Task: estimate the optB86b-vdW result for Ag1 Hg1 Li1 Se3 Si1 Te1 [No. 1].
Answer: mean atomic volume 26.2 Å^3/atom

Q: What does HSEsol give for N1 Zr2 [No. 141] ((001) biaxial strain, ε = +4.5%)?
A: The mean atomic volume is 16.8 Å^3/atom.

Q: What does r²SCAN give for As1 B3 N2 [No. 119] (-3.6% strain applied along the [001] axis)?
A: The mean atomic volume is 8.0 Å^3/atom.

Task: estimate the r²SCAN+SOC result for As6 Bi2 Sn3 [No. 160].
Answer: mean atomic volume 25.4 Å^3/atom

Q: What does r²SCAN give for YAl2B2N5 [Imm2]?
A: The mean atomic volume is 9.5 Å^3/atom.

Q: What does WC give for In1 Na2 O4 Y1 [No. 10]?
A: The mean atomic volume is 13.2 Å^3/atom.

Task: estimate the SevenNet-l3i5 (machine-learned potential) result for Cu1 O7 P2 Zn1 [No. 1].
Answer: mean atomic volume 11.6 Å^3/atom

Task: estimate the GGA-PBEsol result for As1 N1 Nb3 [No. 221].
Answer: mean atomic volume 14.6 Å^3/atom

Task: estimate the TM result for ordered Mg<sub>0.5</sub>Zn<sub>0.5</sub>Te [No. 115] (-1.2% strain applied along the [001] axis).
Answer: mean atomic volume 30.3 Å^3/atom

Task: estimate the GGA-PBEsol result for AgAuIn2Te4 [Fmm2].
Answer: mean atomic volume 33.2 Å^3/atom

Task: estimate the HSE result for F6 Fe1 In1 Pb1 [No. 156].
Answer: mean atomic volume 16.3 Å^3/atom

Q: What does PET-OMAD-S (machine-learned potential) give for Al6 Ta1 Ti1 [No. 12]?
A: The mean atomic volume is 15.6 Å^3/atom.

Q: What does HSE give for Mg1 Y5 [No. 187]?
A: The mean atomic volume is 32.7 Å^3/atom.

Task: estimate the r²SCAN+rVV10 result for Co4PtNi [P6/mmm] (at 9 GPa).
Answer: mean atomic volume 11.2 Å^3/atom

Task: estimate the LDA+U result for I3 Rb1 V1 [No. 194] (remark: not the ground state).
Answer: mean atomic volume 35.3 Å^3/atom
In the lab, I3 Rb1 V1 (P63cm) shows a volume of 37.76 Å³/atom (diffraction).

Q: What does DFT-LDA give for Ga1 La4 P1 S2 [No. 10]?
A: The mean atomic volume is 26.0 Å^3/atom.

Task: estimate the r²SCAN result for Fe1 Mn4 [No. 87] (external pressure of 8 GPa).
Answer: mean atomic volume 12.0 Å^3/atom

Task: estimate the GGA-PBEsol result for Al4 As3 Ga2 Sb3 [No. 25].
Answer: mean atomic volume 25.8 Å^3/atom

Task: estimate the PET-OMat-S (machine-learned potential) result for RbCdCl3 [P63/mmc] (+1.5% biaxial strain in the (10-10) plane).
Answer: mean atomic volume 31.6 Å^3/atom
In the lab, unstrained RbCdCl3 (Pnma) shows a volume of 26.90 Å³/atom (diffraction).

Q: What does PET-OMat-S+D3(BJ) (machine-learned potential) give for 1T-HfS<sub>2</sub> [No. 164]?
A: The mean atomic volume is 21.5 Å^3/atom.

Task: estimate the GGA-PBEsol result for FeMn [Pm-3m].
Answer: mean atomic volume 10.6 Å^3/atom

Q: What does EAM (force field) give for Al2 Co3 Mo3 [No. 155]?
A: The mean atomic volume is 14.8 Å^3/atom.

Task: estimate the optB86b-vdW result for Ge2 Zr1 [No. 70].
Answer: mean atomic volume 18.0 Å^3/atom
As measured, Ge2 Zr1 (Cmcm) has a volume of 17.78 Å³/atom (diffraction).

Task: estimate the r²SCAN result for Na2 Nb1 O4 Tl1 [No. 121] ((001) biaxial strain, ε = -3%).
Answer: mean atomic volume 16.6 Å^3/atom

Task: estimate the r²SCAN result for calcium ferrite-type CaAl<sub>2</sub>O<sub>4</sub>.
Answer: mean atomic volume 9.4 Å^3/atom
In the lab, CaAl2O4 (P21/c) shows a volume of 12.76 Å³/atom (diffraction).

Q: What does rVV10 give for monoclinic Ga<sub>2</sub>O<sub>3</sub>?
A: The mean atomic volume is 11.1 Å^3/atom.
In experiments on it, the volume is 10.44 Å³/atom (273 K, diffraction).

Q: What does GGA-PBEsol give for CdZn2SeTeS [Cm]?
A: The mean atomic volume is 24.8 Å^3/atom.

Task: estimate the PBEsol+D3(BJ) result for MgTe [R-3m].
Answer: mean atomic volume 30.0 Å^3/atom
When MgTe (P63mc) is measured, the volume is 33.00 Å³/atom (diffraction).

Q: What does r²SCAN give for TaB4 [P63/mmc]?
A: The mean atomic volume is 8.7 Å^3/atom.

Q: What does r²SCAN give for BaTiO3 [R-3]?
A: The mean atomic volume is 14.4 Å^3/atom.
Experimentally, BaTiO3 (R3m) has a volume of 12.85 Å³/atom (diffraction).

Task: estimate the GFN1-xTB (tight binding) result for Ge2 Si1 [No. 164] ((0001) biaxial strain, ε = +0.75%).
Answer: mean atomic volume 23.7 Å^3/atom

Q: What does r²SCAN give for ordered LiSn<sub>0.5</sub>Ge<sub>0.5</sub>S<sub>2</sub> [No. 121]?
A: The mean atomic volume is 20.4 Å^3/atom.